compound; space group; method; estimated Stokes shift of Ce³⁺ [eV]; estimated width of each of Ce³⁺'s two emission bands at 300 K [meV]
LaBiO2Cl2; Pmma; an estimate of Ce³⁺'s light (PBEsol ΔSCF and a learned potential's force constants); 0.61; 308